How well do first-principles methods describe NaBa3RuO6 (R-3c)?

### Volume
| source | value | notes |
|---|---|---|
| r2SCAN | 16.03 Å³/atom | calculated |
| expt. | 15.91 Å³/atom | diffraction |